{"compound": "Ba3HfTi2O9", "space_group": "P4/mmm", "method": "DFT (r2SCAN)", "remark": "doubtful", "directional harmonic mean hole mass ⟨1/mh*⟩⁻¹ [mₑ]": 1.186}
{"compound": "K3Ta2NbO9", "space_group": "P4/mmm", "method": "DFT (r2SCAN)", "remark": "doubtful", "directional harmonic mean hole mass ⟨1/mh*⟩⁻¹ [mₑ]": 1.475}
{"compound": "NbO₆SbSr₂", "space_group": "I4/m", "method": "DFT-PBEsol", "directional harmonic mean hole mass ⟨1/mh*⟩⁻¹ [mₑ]": 0.311}
{"compound": "CO₆Si₂", "space_group": "C2", "system": "-1.5% biaxial strain in the (001) plane", "method": "DFT (LDA)", "directional harmonic mean hole mass ⟨1/mh*⟩⁻¹ [mₑ]": 2.886, "total energy per atom referenced to zero strain [meV per atom]": 2.661, "average in-plane stress (tensile positive) [GPa]": -2.517}
{"compound": "rhombohedral Br₃Cr", "method": "vdW-DF-C09", "directional harmonic mean hole mass ⟨1/mh*⟩⁻¹ [mₑ]": 2.648, "maximum atom-resolved spin moment [Bohr magnetons]": 3.066, "experimental value": "ordered moment = 2.83 μB (rhombohedral BiI3 type, for Cr, polarized neutron diffraction)"}
{"compound": "ordered PbZr₀.₅Ti₀.₅O₃", "space_group": "Fm3̄m", "method": "DFT (r2SCAN)", "directional harmonic mean hole mass ⟨1/mh*⟩⁻¹ [mₑ]": 0.476}
{"compound": "ordered RuGe₀.₂₅Si₀.₇₅", "space_group": "R3", "method": "revTPSS", "remark": "doubtful: the gap is so narrow that the bands may be inverted", "directional harmonic mean hole mass ⟨1/mh*⟩⁻¹ [mₑ]": 1.932}
{"compound": "PbGe4STe4", "space_group": "R3m", "method": "DFT (r2SCAN)", "directional harmonic mean hole mass ⟨1/mh*⟩⁻¹ [mₑ]": 0.278}
{"compound": "BiSbSe3", "system": "sheet, +2.25% biaxial strain in its plane", "method": "DFT (LDA)", "directional harmonic mean hole mass ⟨1/mh*⟩⁻¹ [mₑ]": 0.746, "total energy per atom referenced to zero strain [meV per atom]": 7.398, "average in-plane stress σ2D (+ tensile, − compressive) [N/m]": 1.928}
{"compound": "Cd4S3Se", "space_group": "P3m1", "system": "-1.5% biaxial strain in the (0001) plane", "method": "optB88-vdW", "directional harmonic mean hole mass ⟨1/mh*⟩⁻¹ [mₑ]": 0.286}
{"compound": "ordered Al₂S₁.₅Se₁.₅", "space_group": "P2/m", "method": "PBE+D3(BJ)", "remark": "doubtful", "directional harmonic mean hole mass ⟨1/mh*⟩⁻¹ [mₑ]": 0.573}
{"compound": "periclase (MgO)", "system": "+3% uniaxial strain along [111]", "method": "PBEsol+D3", "directional harmonic mean hole mass ⟨1/mh*⟩⁻¹ [mₑ]": 0.842}
{"compound": "O₃SrTi", "space_group": "P6₃/mmc", "method": "DFT-PBEsol", "directional harmonic mean hole mass ⟨1/mh*⟩⁻¹ [mₑ]": 1.472}
{"compound": "Cd₂Te₃Zn", "space_group": "Imm2", "system": "-3% biaxial strain in the (010) plane, other dimensions held", "method": "PW91", "directional harmonic mean hole mass ⟨1/mh*⟩⁻¹ [mₑ]": 0.188}
{"compound": "GaN₇Sc₆", "space_group": "C2/m", "method": "r²SCAN+rVV10", "directional harmonic mean hole mass ⟨1/mh*⟩⁻¹ [mₑ]": 0.415}
{"compound": "Al₂MgN₂", "space_group": "R3̄m", "method": "DFT-PBE", "directional harmonic mean hole mass ⟨1/mh*⟩⁻¹ [mₑ]": 0.726}